First-principles data

crystal; space group; system; functional; remark; result; observed
CdAs₂O₆; No. 162; +2.25% [0001] uniaxial strain; LDA; -; volume 11 Å³ per atom; unstrained CdAs2O6 (P-31m): volume 10.91 Å³/atom (293 K, diffraction)
KN3; R-3m; -; r2SCAN; -; electron effective mass 1.05 electron masses; -
CuAg3O2; R-3m; -; RPBE; doubtful: it includes the strain energy of another functional's geometry; energy of mixing from Cu2O and Ag2O in the Pn-3m structure -6.656 meV/atom; -
Rb; No. 229; under 6 GPa; r2SCAN; -; "electron-phonon coupling constant λ 0.247; electrons' mean free path at 300 K 12.25 nm"; -
SrCu2Sb2; P-3m1; -; PBE+D3(BJ); -; density of states within about 0.2 eV of the Fermi level 0.424 states/eV per atom; -
Ga₂Au; No. 225; +1.2% [001] uniaxial strain; r2SCAN; -; lowest optical phonon at the zone centre (negative if imaginary) 133.4 cm⁻¹; -
TiSb2; I4/mcm; +0.5% biaxial strain in the (001) plane; PBEsol; -; "Drude plasma energy (mean over directions) 1.623 eV; Drude plasma energy (in the basal plane) 1.527 eV; Drude plasma energy (along c) 1.799 eV; resistivity times mean free path, ρλ (mean over directions) 68.54 10⁻¹⁶ Ω m²; resistivity times mean free path, ρλ (in the basal plane) 83.58 10⁻¹⁶ Ω m²; resistivity times mean free path, ρλ (along c) 50.41 10⁻¹⁶ Ω m²"; -
LiKTe; No. 129; -1% [001] uniaxial strain; HSE06; -; calculated smallest direct gap 3.304 eV; -
VTa₂N₃; No. 187; -; LDA; -; volume 10 Å³ per atom; -
Na; No. 229; -; PBE; -; bulk modulus 8 GPa; bulk modulus 6.8 GPa (isothermal)
c-BN; -; -; LDA; -; electron effective mass 0.38 electron masses; -
Al₃Ag; No. 65; -; LDA; -; volume 16 Å³ per atom; -